DFT results

NaIO3 (space group Pnma) by DFT-r2SCAN → cell volume per atom 14.8 Å^3/atom; vs measured: volume = 14.94 Å³/atom (diffraction)
Pt₁₂GaSn₃ (space group P4/mmm, tetragonal), neutral Ga-on-Sn antisite (Ga_Sn) (site 2 of 2), 32-atom supercell by DFT-r2SCAN → average DOS within approximately ±0.4 eV of the Fermi level 0.416 states/eV per atom
ordered NbW₀.₅Mo₀.₅C₂ (space group P3m1, trigonal) by PET-OMat-S (machine-learned potential) → Voigt–Reuss–Hill shear modulus 166.6 GPa, Hill-averaged Young's modulus 423.9 GPa, second-order elastic constant C11 532.4 GPa, second-order elastic constant C12 190.9 GPa, second-order elastic constant C13 161.5 GPa, second-order elastic constant C33 719.6 GPa
ordered Sr₀.₅Ca₀.₅PtAl₃ (space group Amm2, orthorhombic) by DFT-PBEsol → polycrystalline longitudinal elastic wave velocity vl 4.777 km s⁻¹, transverse acoustic velocity vT in polycrystalline form 2.493 km s⁻¹, Debye temperature from elastic constants 306.3 K
NbNiSn (space group F4̄3m, cubic) by DFT-r2SCAN → lattice parameter a 5.973 Å
K₂Ti₂O₅ (space group C2/m, monoclinic), (010) facet, slab thickness = 5.7 Å by DFT-HSE06 → E_vac − E_VBM 6.37 eV
scheelite-type ZrSiO₄, Sb substitutional on Si (Sb_Si), substituted fraction x = 1/8 by DFT-HSE06 → calculated maximum bandgap in the neighbourhood of the Fermi energy 3.105 eV, calculated electronic gap between occupied and empty levels 1.198 eV, M_tot per cell 1 μB; vs measured: undoped ZrSiO4 (body-centred tetragonal, I41/amd): band gap = 6.5 eV (approximate experimental value)
ordered Hf₁.₅Ti₀.₅N₂Se (space group Cm, monoclinic) by DFT-HSE06 (remark: doubtful: it includes the strain energy of another functional's geometry) → ΔHf -1.67 eV/atom
Zr₃Co₂Cu (space group P4/mmm, tetragonal) by DFT-PBEsol → lowest zone-center optical phonon frequency (negative if imaginary) 47.98 cm⁻¹
ScHf₄N₄ (space group I4/m, tetragonal), neutral N vacancy (V_N), 36-atom supercell by HSEsol → average DOS within approximately ±0.4 eV of the Fermi level 0.310 states/eV per atom
Mg₃CuO₄ (space group Pm3̄m, cubic) by r2SCAN-L → ΔHf -2.35 eV/atom
MgHg3SeTe3 (space group Pmm2) by MACE-MPA-0 (machine-learned potential) → ΔHf -0.40 eV/atom
Au₂CuIn₂Sn (space group P4̄m2, tetragonal), Al substitutional on In (Al_In) (4-fold site), substituted fraction x = 1/8 by BEEF-vdW → average DOS within approximately ±0.4 eV of the Fermi level 0.369 states/eV per atom
KNa₂LaI₆ (space group R3, rhombohedral) by DFT-PBEsol (remark: doubtful) → directionally averaged hole effective mass (harmonic mean) 1.126 m0
AlNbC2 (space group R-3m), (11-20) surface, 9.3 Å film by vdW-DF-cx (remark: doubtful: it includes the strain energy of another functional's geometry) → specific surface energy 3.10 J m-2
TiCo₆Si₆ (space group P6/mmm, hexagonal), (101̄1) facet, slab thickness = 3.6 Å by DFT-PBEsol → average DOS within approximately ±0.2 eV of the Fermi level 1.071 states/eV per atom, spin polarization P close to the Fermi level -24.45 %, largest on-site spin moment 0.487 μB